DFT results

When ZrFe6Ge6 (P6/mmm, hexagonal) (+2.4% biaxial (11-20) strain at constant perpendicular cell length) is calculated with r2SCAN, the magnetic moment is 1.16 μB/atom.

We ran PBEsol on CrNbS4 (Cmmm) and found that its magnetic moment is 0.41 μB/atom.

We ran vdW-DF2 on W2Fe4ZnSn (R-3m, rhombohedral) (↑↓↑↓ spin stacking of (10-10) planes) and found that its magnetic moment is 0.00 μB/atom.

We ran PBE on NaVO2 (R-3m, rhombohedral) (+3% equibiaxial strain in (001)) (remark: not the ground state) and found that its magnetic moment is 0.50 μB/atom.

We ran PBE on ScBiFe2O6 (R3, rhombohedral) (FM ordering) and found that its magnetic moment is 1.00 μB/atom.

When FeIrPdNi (Pmmm, orthorhombic) is calculated with PW91, the magnetic moment is 1.21 μB/atom.

We ran PBE on L10 PtCo (P4/mmm, tetragonal) (remark: not the ground state) and found that its magnetic moment is 0.00 μB/atom. Measurements on it find a net moment of 1.2 μB/atom.

When Sr2CuCoO6 (P4/mmm, tetragonal) is calculated with PBE, the magnetic moment is 0.31 μB/atom.